Within MACE-MPA-0 (machine-learned potential), tetragonal LaIr2In2 (I4/mmm) is found to have an atomic volume of 23.0 Å^3/atom. Within DD-RSH-CAM, monoclinic Y2Ge2O7 (C2/m) ((001) biaxial strain, ε = +1%) is found to have a calculated electronic band gap of 7.85 eV. Within MACE-MPA-0 (machine-learned potential), orthorhombic RbLiBr2 (Immm) is found to have an atomic volume of 33.3 Å^3/atom. Measurements on RbLiBr2 (Cmcm) find a volume of 31.56 Å³/atom (diffraction). Within HSE06+D3, orthorhombic AgNCO (Cmcm) ((100) biaxial strain, ε = -1%) (remark: doubtful: it relaxed to a cell whose proportions differ from the given one's by over 8%; without LO-TO splitting) is found to have a highest phonon wavenumber at q = 0 (without LO–TO splitting) of 2291 cm⁻¹. Within PET-MAD-S 1.6 (machine-learned potential), rhombohedral FrRb2Ag3As2 (R-3m) is found to have an enthalpy of formation of -0.42 eV atom⁻¹. Within r2SCAN meta-GGA, orthorhombic AgCu3 (Pmmm) is found to have an electron-phonon mass enhancement parameter λ of 0.155 and a 300 K electron mean free path of 34.30 nm. orthorhombic TiMo2Pt (Ama2) was studied in LDA (VWN), where its density of states within about 0.2 eV of the Fermi energy equals 1.012 states/eV per atom. rhombohedral In2Al5As4P3 (R3m) ((0001) biaxial strain, ε = -1%) was studied in PET-OMAD-S (machine-learned potential), where its strain energy Es equals 2.092 meV atom⁻¹ and its average of the two in-plane principal stresses (tension taken as positive) equals -1.473 GPa. Li2PtH6 (Fm-3m) (+2.4% biaxial strain in the (001) plane) was studied in DFT (PBEsol), where its atomic volume equals 8.2 Å^3/atom. rhombohedral Bi2S3 (R-3c) (uniaxial [0001] strain of +1.6%) was studied in AM05, where its lowest zone-center optical phonon frequency (negative if imaginary) equals 43.51 cm⁻¹. Within DFT (PBEsol), Ga4AsSb3 (P3m1) is found to have a lowest zone-center optical phonon frequency (negative if imaginary) of 36.12 cm⁻¹. Within SCAN, trigonal CV2 (P-3m1) (uniaxial [0001] strain of +3%) (remark: doubtful) is found to have an average electron speed at the Fermi level of 2.258 10⁵ m/s. Within HSE06 hybrid DFT, tetragonal Hf2Ge (I4/mcm) is found to have a density of states within about 0.2 eV of the Fermi energy of 0.343 states/eV per atom. Within N12, orthorhombic Ir3PtAl4 (Pmmm) is found to have a calculated electronic band gap of 0.00 eV. Within DFT (PBEsol), tetragonal TiIr2Al (I4/mmm) is found to have a calculated electronic band gap of 0.00 eV. rhombohedral SiP (R-3m) was studied in rMGGAC, where its calculated direct gap Eg,dir equals 2.601 eV. Measurements on SiP (Cmc21) find a band gap of 1.71 eV.